First-principles data

| formula | symmetry | system | theory | remark | result | observed |
|---|---|---|---|---|---|---|
| HfMoInN | #164 | - | r2SCAN+D3(BJ)-ATM | - | density of states within about 0.2 eV of the Fermi energy 0.642 states/eV per atom | - |
| Au₂CdGeTe₄ | #82 | - | GAM | - | volume 34.6 Å³/atom | - |
| MnFe2Co3 | P4/mmm | +1.2% biaxial strain in the (110) plane | PBEsol | - | lowest optical-branch frequency at the BZ center (negative for an imaginary mode) 146.0 cm^-1 | - |
| RhLi₂Ga | #123 | - | PBEsol | - | volume 13.3 Å³/atom | RhLi2Ga (F-43m): volume = 13.72 Å³/atom (diffraction) |
| WCo3Al2 | P4/mmm | - | WC | - | density of states within about 0.4 eV of the Fermi energy 0.541 states/eV per atom | - |
| Ti₂V₃Fe | #166 | - | PBEsol | - | elastic stiffness coefficient c33 272.8 GPa; elastic stiffness coefficient c44 71.81 GPa; Poisson's ratio (Hill) 0.345; speed of sound (longitudinal, polycrystalline) 6.637 km/s; polycrystalline shear wave velocity 3.227 km/s; Debye temperature from elastic constants 451.2 K | - |
| Sc₂NbVSi₂ | #115 | - | PBEsol+SOC | doubtful: it includes the strain energy of another functional's geometry | excess enthalpy over a mechanical mixture of P4/nmm ScNbSi and P4/nmm ScVSi 0.451 meV atom⁻¹ | - |
| Hg₃CdSeTe₃ | #25 | - | Stillinger-Weber (force field) | - | volume 32.3 Å³/atom | - |
| Ga₄P₂AsSb | #156 | uniaxially strained by +2% along [11̄00] | SG4 | - | volume 22.8 Å³/atom | - |
| cinnabar-type mercury(II) oxide | - | uniaxially strained by +0.8% along [0001] | HSE06+D3 | doubtful: two programs disagree under rVV10 | average nearest-neighbor distance 2.030 Å; shortest bond length from O to its first coordination sphere 2.030 Å; longest O–X distance (X = first-shell neighbor) 2.030 Å | - |
| B₆Sb₅P | #157 | +1.5% [112̄0]/[0001] shear strain | r2SCAN | - | average nearest-neighbor distance 2.132 Å; shortest bond length from P to its first coordination sphere 1.984 Å; longest P–X distance (X = first-shell neighbor) 2.001 Å | - |
| ordered Hg₀.₂₅Mg₀.₇₅S | #160 | - | PBEsol | without LO-TO splitting | highest optical phonon frequency at Γ 384 cm^-1 | - |